First-principles data

VCu (space group P21/m, No. 11)
functional: r2SCAN
intermediate-to-maximum principal plasma frequency ratio: 0.85
solar absorptance of a flat surface: 40 %
visible light transmission (VLT) at 10 nm film thickness: 15 %
localised surface plasmon Q factor (−ε1/ε2) for 633 nm light: 0.00
reflectance at 633 nm: 60 %
ΔR between polarizations at 633 nm: 10 points

Ho6ZnS4 (space group Cmcm, No. 63)
functional: the Hubbard-I limit (on PBEsol, with multiplets scaled to measurement)
f-ion valence in the Hubbard-I approximation: 3
Hubbard-I charge-transfer energy ΔCT (filled bands → f shell): 2.0 eV

RhGe (space group Pnma)
functional: r2SCAN
average volume per atom: 15.1 Å3/atom
measured: volume 15.01 Å³/atom (diffraction)

Ti3TlC (space group Pm-3m)
functional: r2SCAN
formation energy per atom: -0.53 eV per atom

Ni3(AsO4)2 (space group Cmce)
functional: r²SCAN+U with independent particles and r²SCAN+U's gap, where absorption reaches 1 per μm
remark: by direct transitions alone, 0.87 eV above the indirect gap
threshold energy hν for an absorption coefficient of 1 per micron: 3.87 eV

TbHTe (space group P-6m2)
functional: r2SCAN
bulk elastic modulus: 75 GPa

MgVO3(111) surface (space group Cmcm, No. 63)
functional: r2SCAN
E_surf: 0.83 J/m^2

CaSnO3 (space group Pnma), temperature: 300, mass of: Sn, mass: 91.2
functional: Boltzmann equation in r²SCAN, with Sn's mass set to 91.2
share of κ_lat due to interband phonon tunnelling at 300 K (r2SCAN, Boltzmann equation, mass substitution on one element): 8.44 %
r2SCAN BTE 4ph share of heat-carrying phonon scattering at T = 300 K with mass substitution on one element: 14.4 %
κ-weighted median phonon MFP at 300 K with mass substitution on one element (Boltzmann transport, r2SCAN meta-GGA): 34.3 nm
κL along a at 300 K (BTE, r2SCAN, one element's mass modified): 6.74 W/(m·K)
r2SCAN lattice thermal conductivity κ_lat in the b direction at 300 K from the Boltzmann transport equation with one element's mass altered: 7.25 W/(m·K)
c-axis lattice thermal conductivity at 300 K from the Boltzmann transport equation in r2SCAN with the atomic mass of one element altered: 7.29 W/(m·K)

ZrTe4 (space group P21/m)
functional: r²SCAN+rVV10
formation energy per atom: -0.66 eV per atom

LaPdSb(10-13) surface (space group P63/mmc, No. 194)
functional: r²SCAN+rVV10
WF: 2.80 eV

ordered BeTe0.6Se0.4 (space group C2, No. 5), temperature: 600, bands: hse06, carriers: holes, doping: 19
functional: strained cells' stresses (r²SCAN+rVV10)
longitudinal elastic constant supplied to AMSET: 132 GPa

TlYP2Se6(102) surface (space group P21, No. 4)
functional: r2SCAN
E_surf: 0.25 J/m^2